First-principles data

Compound	Symmetry	Case	Functional	V/N [Å3/atom]	measured
Ce1 Cu2 La3 O8	No. 38	under an applied pressure of 6 GPa	SevenNet-0 (machine-learned potential)	13.6	-
Cl10 H6 Pb4 Si4	No. 2	under an applied pressure of 1.5 GPa	r²SCAN+D3(BJ)	22.1	-
C1 Ge4 Si4 Sn1	No. 8	+2.25% (100) biaxial strain	DFT (PBEsol)	20.5	-
Al6 Nb1 Ta1	No. 65	-	PET-OMAD-S (machine-learned potential)	15.6	-
Mg3 S2 Se1	No. 9	-	HSE06 hybrid DFT	23.8	-
GePb5C5Sn	Pmm2	-	r²SCAN+rVV10	20.3	-
Sn3PbTe4	Pm-3m	-	TM	31.7	-
Li13 Pd2	No. 2	-	DFT (PBEsol)	16.9	-
Al8 As3 P4 Sb1	No. 156	-	DFT (PBEsol)	22.4	-
CaTiO₃ (calcium titanium trioxide)	No. 127	-	DFT-LDA	10.8	CaTiO3 (Pnma): volume 11.18 Å³/atom (diffraction)
Al1 Cr1	No. 227	+1.5% (110) biaxial strain	DFT (PBEsol)	12.9	-
Ag1 Ba1 Br6	No. 12	-	OFR2	30.1	-
Cu1 Ni1 Pd2 Sn4	No. 12	-	DFT (PBEsol)	18.6	-
Nb2 Ni2 Zn3	No. 12	+1% uniaxial strain parallel to [010]	r2SCAN meta-GGA	14.0	-
Cu3 Ga1 Pd4	No. 139	-	r2SCAN meta-GGA	13.4	-
hcp elemental iron	No. 194	-	PET-OMAD-S (machine-learned potential)	9.8	Fe (Im-3m): volume 11.70 Å³/atom (8 K, diffraction)